Simulation summary

Cu₃Sn (space group P6₃/mmc) by r²SCAN => calculated fundamental gap including spin–orbit effects 0.00 eV [observed: Cu3Sn (Cmcm): band gap 0 eV (metallic, no gap)]
Ca₅Au₄Zn (space group P4/mmm) by r²SCAN => calculated fundamental gap including spin–orbit effects 0.00 eV
Ba4Ti11O26 (space group P1) by HSE06 => calculated fundamental gap including spin–orbit effects 4.45 eV
La₆Ru₃Te (space group P2₁/m) by r²SCAN => calculated fundamental gap including spin–orbit effects 0.00 eV
GdPb₃ (space group Pm3̄m) by r²SCAN => calculated fundamental gap including spin–orbit effects 0.00 eV
HfTiCuZn (space group F4̄3m) by r²SCAN => calculated fundamental gap including spin–orbit effects 0.00 eV
Rb₄PaU₃S₁₂ (space group Im3̄m) by r²SCAN+rVV10 => calculated fundamental gap including spin–orbit effects 0.79 eV
SrCaAu10 (space group Pmmm) by r²SCAN => calculated fundamental gap including spin–orbit effects 0.00 eV
La₃Ru₂Sn₇ (space group Cmmm) by r²SCAN => calculated fundamental gap including spin–orbit effects 0.00 eV
BaYPdTe₃ (space group Cmcm) by r²SCAN+rVV10 => calculated fundamental gap including spin–orbit effects 0.00 eV
SrLaAuGe (space group F4̄3m) by HSE06 => calculated fundamental gap including spin–orbit effects 0.00 eV
Sc6Zn5Sn (space group Cmmm) by r²SCAN => calculated fundamental gap including spin–orbit effects 0.00 eV
Y₅RuIr₂ (space group Pbam) by r²SCAN => calculated fundamental gap including spin–orbit effects 0.00 eV
PtO(PO₄) (space group C2/c) by HSE06 => calculated fundamental gap including spin–orbit effects 0.00 eV
CaAgSn2Se4 (space group P2/m) by r²SCAN+rVV10 => calculated fundamental gap including spin–orbit effects 0.00 eV
Cu₂HgMnS₄ (space group I4̄2m) by r²SCAN => calculated fundamental gap including spin–orbit effects 0.00 eV
PdPt₈B₅ (space group C2/m) by r²SCAN => calculated fundamental gap including spin–orbit effects 0.00 eV
AgTeS₂ (space group Pmn2₁) by HSE06 => calculated fundamental gap including spin–orbit effects 0.00 eV
Cs₂NaGeSb₂ (space group Ibam) by HSE06 => calculated fundamental gap including spin–orbit effects 0.00 eV
Hf₅N₄ (space group R3̄m) by r²SCAN => calculated fundamental gap including spin–orbit effects 0.00 eV
Ce₂Re₂Si₂C (space group C2/m) by r²SCAN => calculated fundamental gap including spin–orbit effects 0.00 eV
LaPd₂Pt (space group P4/mmm) by r²SCAN => calculated fundamental gap including spin–orbit effects 0.00 eV
HfPt₆Cu (space group P4/mmm) by r²SCAN => calculated fundamental gap including spin–orbit effects 0.00 eV
PaPu6O12 (space group R-3) by r²SCAN => calculated fundamental gap including spin–orbit effects 0.00 eV
In₂Se (space group P6₃/mmc) by HSE06 => calculated fundamental gap including spin–orbit effects 0.00 eV
Hf₆BAs₂ (space group P6̄2m) by r²SCAN => calculated fundamental gap including spin–orbit effects 0.00 eV
Zr₁₀Bi₇ (space group P3̄1m) by r²SCAN => calculated fundamental gap including spin–orbit effects 0.00 eV
MgPd₂Sn₂ (space group Pmmn) by r²SCAN => calculated fundamental gap including spin–orbit effects 0.00 eV
Li₂PuZr₂Se₆ (space group C2/m) by r²SCAN => calculated fundamental gap including spin–orbit effects 0.00 eV
ZrTa₂Ru (space group Immm) by r²SCAN => calculated fundamental gap including spin–orbit effects 0.00 eV
Y₂Te (space group Pnma) by r²SCAN+rVV10 => calculated fundamental gap including spin–orbit effects 0.00 eV
VCoIrZn (space group F4̄3m) by r²SCAN => calculated fundamental gap including spin–orbit effects 0.00 eV